First-principles data

Nb2TiVO8 (space group Cm), -1.6% biaxial strain in the (001) plane; PBEsol; lattice constant a 12.03 Å; lattice constant b 3.838 Å; lattice constant c 6.639 Å; density 4.657 g/cm³; mean distance to the nearest neighbour 1.881 Å; shortest distance from V to its first shell of neighbours 1.850 Å
GeSi3O8 (space group No. 42); PBE; mean electron mass 0.72 m_e
AuCu3-type LaSn3; LDA (remark: without LO-TO splitting); top optical phonon 150 cm-1
WSiC2 (space group No. 156), P3m1 site ordering, fraction of unlike pairs = 25%; r²SCAN; energy of formation 0.2 eV/atom
α-Al; EAM (force field); volume 17 Å³/atom; vs observed: volume = 16.60 Å³/atom (diffraction)
InGaSb2 (space group P3m1), -3.6% uniaxial strain along [11-20]; LDA; volume 30 Å³/atom
Sr2WO5 (space group No. 62); revTPSS; calculated smallest direct gap 2.803 eV; vs observed: Sr2WO5 (Pna21): band gap = 4.0 eV (powder, UV-vis diffuse reflectance)
L12 NbZn3; PBEsol; volume 15 Å³/atom; vs observed: volume = 15.22 Å³/atom (diffraction)
HfTiN2 (space group No. 123), +0.5% (100) biaxial strain; PBE; density of states within about 0.2 eV of the Fermi level 0.404 states/eV per atom; mean Fermi velocity 7.446 10⁵ m/s
Ge3P4 (space group I-43d); SevenNet-l3i5 (machine-learned potential); energy of formation 0.2 eV/atom
Ge4Se3S (space group Pc); r²SCAN (remark: doubtful: it includes the strain energy of another functional's geometry); energy of formation -0.2 eV/atom
ZrSe2 (space group No. 225); PBEsol; mean Fermi velocity 3.345 10⁵ m/s
NiPt (space group No. 221); MEAM (force field); energy relative to the P2 structure 289.7 meV/atom
cubic ZrO2 (space group Fm-3m); PBE; mean electron mass 0.81 m_e
Sn4GeSiO8 (space group No. 156); r²SCAN; volume 16 Å³/atom
alpha-GeS (space group No. 62), under an applied pressure of 2 GPa; MACE-MPA-0 (machine-learned potential); volume 21 Å³/atom; vs observed: GeS (Pnma) at ambient pressure: volume = 20.48 Å³/atom (diffraction)